Calculated properties

[PBEsol] alpha-LiGaO2 in R-3m, #166, -1% uniaxial strain parallel to [0001]: theoretical Eg (direct) = 4.172 eV; vs measured: unstrained LiGaO2 (Pna21): band gap = 5.6 eV (powder, optical band gap)
[B3LYP] ordered Ga0.5Al0.5Bi in P-4m2, #115: theoretical Eg (direct) = 0.483 eV
[HSE03] zincblende Si0.5Ge0.5 in F-43m, #216: theoretical Eg (direct) = 2.322 eV
[PBEsol] ordered Sn0.25Ge0.25Si0.5O2 in C2, #5, biaxially strained by +2.4% in the (100) plane: theoretical Eg (direct) = 3.288 eV
[HSE06@PBE] sinoite (Si2N2O), -2.4% uniaxial strain parallel to [100]: theoretical Eg (direct) = 6.790 eV
[PBE] antifluorite Li2Te, +2.25% uniaxial strain parallel to [001]: theoretical Eg (direct) = 3.078 eV
[HSE06@PBE] demicheleite-(Cl) (BiSCl), +4.5% uniaxial strain parallel to [001]: theoretical Eg (direct) = 2.642 eV; vs measured: unstrained BiSCl (SbSI type, Pnma): band gap = 1.89 eV
[HSE06@PBE] SnSiO4 in P21, +3% biaxial strain in the (001) plane: theoretical Eg (direct) = 4.979 eV
[PBE0+D4] ordered Cd0.5Zn0.5Se0.5S0.5 in Pmm2, #25, biaxially strained by -1% in the (001) plane: theoretical Eg (direct) = 2.538 eV; vs measured: Cd0.5Zn0.5Se0.5S0.5 (wurtzite, P63mc): band gap = 2.43 eV (film, 300 K, optical transmission)
[PBE] Ba2TiSnO6 in P4/mmm, +1.2% uniaxial strain along [001]: theoretical Eg (direct) = 2.577 eV
[r2SCAN] diamond-cubic Ge, under 8 GPa pressure: theoretical Eg (direct) = 1.209 eV
[HSE06@PBE] Sn3PtSe8 in C2/m, #12: theoretical Eg (direct) = 1.375 eV
[HSE06] LiNbO3 in P4mm: theoretical Eg (direct) = 4.128 eV; vs measured: LiNbO3 (R3c): smallest direct gap = 4.3 eV (single crystal, 298 K, direct transition)
[LDA] WO3 in P4/nmm, +3% uniaxial strain along [110]: theoretical Eg (direct) = 0.472 eV; vs measured: unstrained WO3 (P21/c): smallest direct gap = 3.5 eV (direct optical gap, photoelectrochemical)
[PBE] BiInSe3, atomically thin sheet, isotropic in-plane strain of +0.8%: theoretical Eg (direct) = 1.420 eV
[HSEsol] Tl3AsSe3 in R3m: theoretical Eg (direct) = 1.223 eV; vs measured: band gap = 1.3 eV
[PBE0@PBE] wurtzite MgS in P6_3mc, #186: theoretical Eg (direct) = 5.204 eV
[revPBE] WS2, sheet, +1.5% biaxial strain in its plane: theoretical Eg (direct) = 1.609 eV
[HSE06@PBE] ordered In0.5Al0.5Y2N3 in P3m1, #156: theoretical Eg (direct) = 2.317 eV
[GW (G0W0@PBE)] ordered Mg0.5Zn0.5Se in P-4m2, #115: theoretical Eg (direct) = 3.068 eV
[GLLB-SC] ordered Sc0.75Al0.25N in C2/m, #12: theoretical Eg (direct) = 2.600 eV
[GW (G0W0@PBEsol)] Ga3AlN4 in P-43m, +1% uniaxial strain along [111]: theoretical Eg (direct) = 3.588 eV; vs measured: Ga3AlN4 (alloy, P63mc): band gap = 3.95 eV (film, 106 nm, 300 K, spectroscopic ellipsometry)
[HSE06@PBE] Mg2ZnO3 in P-6m2, -1% biaxial strain in the (0001) plane: theoretical Eg (direct) = 4.276 eV
[revTPSS] ordered Ge0.25Si0.75 in C2, #5, biaxially strained by -1.5% in the (001) plane (remark: doubtful: the gap is so narrow that the bands may be crossed or inverted): theoretical Eg (direct) = 0.141 eV